First-principles data

Q: What does PET-OMat-S (machine-learned potential) give for Sn₃Ge₂C₉ [R3m] (remark: without LO-TO splitting)?
A: The highest Γ-point phonon frequency is 1201 cm-1.

In experiments on InN (F-43m), the highest zone-centre phonon is 457 cm⁻¹ (film, Raman scattering).
Task: estimate the DFT (PBEsol) result for w-InN (+1% biaxial strain in the (0001) plane) (remark: without LO-TO splitting).
Answer: highest Γ-point phonon frequency 550 cm-1

Task: estimate the DFT (PBEsol) result for MoWO₆ [Pmm2] (remark: without LO-TO splitting).
Answer: highest Γ-point phonon frequency 959 cm-1

Q: What does r2SCAN meta-GGA give for TiSi [Cmmm] (remark: without LO-TO splitting)?
A: The highest Γ-point phonon frequency is 367 cm-1.

Q: What does DFT-LDA give for CdPbCl₄ [P4/mmm] (remark: without LO-TO splitting)?
A: The highest Γ-point phonon frequency is 243 cm-1.

In the lab, SiO2 (P42/mnm) shows a highest zone-centre phonon of 966.2 cm⁻¹ (Raman).
Task: estimate the DFT (PBEsol) result for rutile-type SiO₂ (remark: without LO-TO splitting).
Answer: highest Γ-point phonon frequency 926 cm-1

Q: What does rev-vdW-DF2 give for MnI2 [P-3m1] (at 6 GPa) (remark: not the ground state; without LO-TO splitting)?
A: The highest Γ-point phonon frequency is 203 cm-1.

Task: estimate the PET-OMat-S (machine-learned potential) result for RuPbP₂ [R3m] (remark: without LO-TO splitting).
Answer: highest Γ-point phonon frequency 367 cm-1

Q: What does PBE+D3(BJ) give for W₄SeS₇ [R3m] (remark: without LO-TO splitting)?
A: The highest Γ-point phonon frequency is 427 cm-1.

Q: What does DFT (PBE) give for MoHfN₂ [P-6m2] (-4.5% biaxial strain in the (0001) plane) (remark: without LO-TO splitting)?
A: The highest Γ-point phonon frequency is 726 cm-1.

Experiment gives unstrained Mg2SiO4 (spinel, Fd-3m) a highest zone-centre phonon of 837 cm⁻¹ (powder, micro-Raman).
Task: estimate the DFT (PBEsol) result for Mg₂SiO₄ [P-3m1] (-1% uniaxial strain along [0001]) (remark: without LO-TO splitting).
Answer: highest Γ-point phonon frequency 970 cm-1

Q: What does r2SCAN meta-GGA give for NiSe [P4₂/mmc] (+3% uniaxial strain along [001], other dimensions held) (remark: without LO-TO splitting)?
A: The highest Γ-point phonon frequency is 295 cm-1.